wurtzite ZnTe [P63mc] was studied in GGA-PBEsol, where its atomic volume equals 28.0 A^3/atom. As measured, it has a volume of 27.59 Å³/atom (diffraction).
Within GGA-PBEsol, Ag₂BiSbO₄ [C2] (fixed K₂BiSbO₄ cell) (remark: without LO-TO splitting) is found to have a highest optical phonon frequency at Γ of 613 1/cm.
wurtzite CdSe [P6₃mc] (under +2.25% shear between [0001] and [112̄0]) was studied in HSE, where its electron band mass equals 0.11 m_e. Experimentally, unstrained CdSe (wurtzite, P63mc) has an electron mass of 0.13 m_e (300 K).
TaMoRu2Ni2Si6 [Cm] (+3% uniaxial strain along [001], other dimensions held) was studied in r²SCAN, where its density of states N(E) averaged over approximately E_F ± 0.4 eV equals 0.364 states/eV per atom, its total energy per atom referenced to zero strain equals 9.274 meV/atom and its uniaxial stress (tension positive) equals 6.709 GPa.
As₂Se₃ [C2/m] (external pressure of 3 GPa) was studied in rev-vdW-DF2, where its atomic volume equals 22.1 A^3/atom. Experiment gives As2Se3 (C2/m) at ambient pressure a volume of 23.13 Å³/atom (diffraction).
SiCl₃At [Pmn2₁] was studied in PET-MAD-S 1.6+D3(BJ) (machine-learned potential), where its min. optical phonon freq. at Γ (imag. as negative) equals 15.63 1/cm.
C₆H₁₂N₃OP [R3m] (external pressure of 4 GPa) was studied in MS1, where its theoretical min. direct gap equals 4.868 eV.
Within PET-MAD-S 1.6 (machine-learned potential), Zr₂TiMoN₄ (zirconium titanium molybdenum nitride) [P2/m] is found to have a min. optical phonon freq. at Γ (imag. as negative) of -187.4 1/cm.
BaHfSb₂O₈ [C2/m] was studied in HSE, where its theoretical band gap equals 4.34 eV.
NiPt3O8 [P-3m1] was studied in r²SCAN, where its theoretical min. direct gap equals 0.981 eV.
Within GGA-PBEsol, Cu4In3Bi [C2/m] is found to have a density of states N(E) averaged over approximately E_F ± 0.4 eV of 0.380 states/eV per atom and a max. Γ phonon freq. (computed cell) of 232.6 1/cm.
Sn6SiO8 [F-43m] was studied in SevenNet-0 (machine-learned potential), where its polycrystalline shear modulus in the Voigt-Reuss-Hill approximation equals 12.89 GPa, its Hill-averaged Young's modulus equals 33.05 GPa, its elastic tensor component C11 equals 37.86 GPa, its elastic tensor component C12 equals 18.95 GPa, its elastic tensor component C44 equals 15.86 GPa and its Hill-averaged Poisson ratio equals 0.282.